Computed values

When Na2In2SiS6 in Cc is calculated with r2SCAN0, the computed band gap is 4.5 eV. As measured, it has a band gap of 3.27 eV (monoclinic).

When monoclinic H3PO4 in P21/c, no. 14 is calculated with HSEsol, the computed band gap is 7.9 eV.

When monoclinic gallium bromide GaBr3 in P21/c, no. 14 is calculated with optB88-vdW, the computed band gap is 2.8 eV.

We ran CAM-B3LYP on orthorhombic silver telluride AgTe in Pnma, no. 62 (at the r2SCAN+rVV10 geometry) and found that its computed band gap is 3.1 eV. In experiments on it, the band gap is 0.73 eV (orthorhombic).

We ran PBE0 on triclinic KAg2SbS3 in P-1, no. 2 and found that its computed band gap is 3.4 eV.

When 2D layered perovskite Cs3Sb2I9 is calculated with HSE06, corrected for spin-orbit coupling, the computed band gap is 1.9 eV. As measured, it has a band gap of 1.95 eV (layered polymorph, powder, UV-vis reflectance).

We ran B3LYP on K2CuNbS4 in Fddd (on the r2SCAN+rVV10 structure) and found that its computed band gap is 3.4 eV.

When Ni2SiO4 spinel is calculated with PBE, the computed band gap is 1.3 eV.

We ran G0W0@PBE on monoclinic Li2WO3(TeO3) in P21/c, no. 14 (geometry: r2SCAN) and found that its computed band gap is 5.6 eV.

When orthorhombic BiSeI in Pnma, no. 62 (at the r2SCAN+rVV10 geometry) is calculated with G0W0@PBE, the computed band gap is 2.2 eV. As measured, BiSeI (Pnma) has a band gap of 1.32 eV (SbSI type).

We ran B3LYP on LiSrAl3N4 in P-1 (on the r2SCAN structure) and found that its computed band gap is 4.7 eV. Measurements on LiSrAl3N4 (P-1) find an optical gap of 4.7 eV.

When Nb3Se5Cl7 in P21/m is calculated with PBE0 (remark: it relaxed far from the starting structure), the computed band gap is 3.0 eV. Experiment gives it a band gap of 1.49 eV (monoclinic, 300 K).

When CsSbSe2 in P21/c is calculated with BLYP, the computed band gap is 1.1 eV.

We ran DD-r2SCANH with spin-orbit coupling on cubic lithium copper titanium sulfide LiCu3TiS4 in P-43m, no. 215 (geometry: r2SCAN) and found that its computed band gap is 2.8 eV. Measurements on it find a band gap of 2.23 eV (powder, diffuse reflectance).

We ran r2SCAN0 on orthorhombic Ba3Er2P4S16 in Pbcn, no. 60 (geometry: r2SCAN) (remark: 4f levels left out) and found that its computed band gap is 4.3 eV.

We ran r2SCAN0 on tetragonal Sr2CdGe2OS6 in P-421m, no. 113 (geometry: r2SCAN) and found that its computed band gap is 4.6 eV. In experiments on it, the band gap is 3.62 eV (tetragonal).

When LiCaAlF6 in P-31c is calculated with r2SCANh, the computed band gap is 9.9 eV. As measured, it has a band gap of 12.65 eV (Li2ZrF6 type).

We ran PBEsol with ACBN0's U's on tetragonal KAg2PS4 in I-42m, no. 121 (geometry: r2SCAN) and found that its computed band gap is 1.9 eV. Experimentally, KAg2PS4 (I-42m) has an optical gap of 2.92 eV (at an unstated temperature, from a Tauc plot).

When orthorhombic potassium palladium selenide K2PdSe10 in Pbam, no. 55 is calculated with AM05, the computed band gap is 0.8 eV.

When chalcopyrite CdGeAs2 in I-42d (on the r2SCAN+rVV10 structure) is calculated with LC-ωPBE, the computed band gap is 4.7 eV. Measurements on it find a band gap of 0.53 eV.

When anglesite (PbSO4) in Pnma, no. 62 is calculated with HSE06+D3 (remark: D3 may have made this false), the computed band gap is 5.5 eV.

We ran HSE06+D3 on almandine (Fe3Al2Si3O12) (remark: D3 may have made this false) and found that its computed band gap is 3.9 eV.

When orthorhombic ScSI in Pmmn, no. 59 (at the r2SCAN+rVV10 geometry) is calculated with r2SCAN0, the computed band gap is 3.5 eV.

When niter (KNO3) is calculated with HSEsol, the computed band gap is 5.1 eV.

When rhombohedral Na2SrGeS4 in R3c, no. 161 is calculated with r2SCANh, the computed band gap is 3.9 eV. In experiments on Na2SrGeS4 (R3c), the band gap is 3.8 eV (powder, optical absorption edge).

We ran r2SCANh on ilmenite FeTiO3 in R-3, no. 148 (at the r2SCAN+U geometry) and found that its computed band gap is 1.8 eV.

We ran HSE06 on CdI2-type MgI2 and found that its computed band gap is 4.6 eV.

We ran vdW-DF-cx on karrooite (MgTi2O5) and found that its computed band gap is 2.8 eV. In the lab, MgTi2O5 (Cmcm) shows a band gap of 3.6 eV (298 K).

When cubic TiBr4 is calculated with HSE06+D3, the computed band gap is 3.9 eV.

When kyawthuite (BiSbO4) is calculated with r2SCAN+rVV10, corrected for spin-orbit coupling, the computed band gap is 3.3 eV.

When tetragonal Tl6SeI4 in P4/mnc, no. 128 is calculated with B3LYP (remark: it relaxed far from the starting structure), the computed band gap is 3.0 eV. Experimentally, it has a band gap of 1.86 eV.

When gamma-Si3N4 is calculated with BLYP, the computed band gap is 3.5 eV. Experimentally, it has a band gap of 4.8 eV (cubic spinel, powder, soft X-ray absorption and emission spectroscopy).